Calculated properties

When HfN (cubic, Fm-3m) is measured, the density is 13.94 g/cm³ (theoretical density). Within DFT-PBE, hexagonal hafnium nitride (HfN) [P6_3/mmc] is found to have a density of 13.61 g/cm³, a mean distance to the nearest neighbour of 2.275 Å, a lattice constant a of 3.155 Å, a lattice constant c of 5.448 Å and a mean distance from Hf to its 6 nearest neighbours of 2.275 Å. Within DFT-PBE, tetragonal cerium lanthanum tantalum selenide (CeLaTa2Se2) [P4mm] is found to have an energy of formation of -0.61 eV per atom. monoclinic Cu2OSe [C2] was studied in DFT-PBEsol, where its volume equals 14.7 Å³ per atom. Within DFT-PBE, hexagonal ordered NiSe0.5Te0.5 [P-6m2] is found to have an energy of formation of -0.20 eV per atom. Within DFT-PBEsol, monoclinic intermetallic AgIn [C2/m] is found to have a density of states within about 0.4 eV of the Fermi level of 0.326 states/eV per atom. Measurements on Cr (Im-3m) find a volume of 11.99 Å³/atom (diffraction). Within DFT-PBEsol, α-Cr is found to have a volume of 11.1 Å³ per atom. cubic ordered Mo3Si0.5Ge0.5 [F4_132] (superlattice period 2 + 2) was studied in PET-OMat-S (machine-learned potential), where its bulk modulus equals 234 GPa. Within DFT (LDA), a two-dimensional (2D) nanosheet of tungsten sulfide (WS2) (two stacked monolayers, same orientation, sulfur over hollow sites) is found to have a binding energy of the two layers of 0.194 J/m².